Simulation summary

Formula; Symmetry; System; observed; Theory; Volume [Å³/atom]
cubic BaTiO3; Pm-3m; -; volume = 12.86 Å³/atom (diffraction); RPBE; 13.4
BaPd₂Sb₂; P4/mmm, No. 123; ε_biax = +2% in the (001) plane; -; DFT-r2SCAN; 26.4
IrCo₅; Amm2, No. 38; ε_biax = -1% in the (100) plane; -; SevenNet-l3i5 (machine-learned potential); 11.5
TaWCN; Pmm2; +3% uniaxial strain along [001]; -; DFT-PBE; 11.0
Y₂Pb₂O₇; Fd3̄m, No. 227; -; -; DFT-PBE; 14.4
InGa2N3; C222; -; -; DFT-PBEsol; 12.6
SnGe5N8; Pm; -; -; PET-MAD-S 1.6 (machine-learned potential); 13.0
KScHf2O6; I-42m; -; -; LAK; 12.8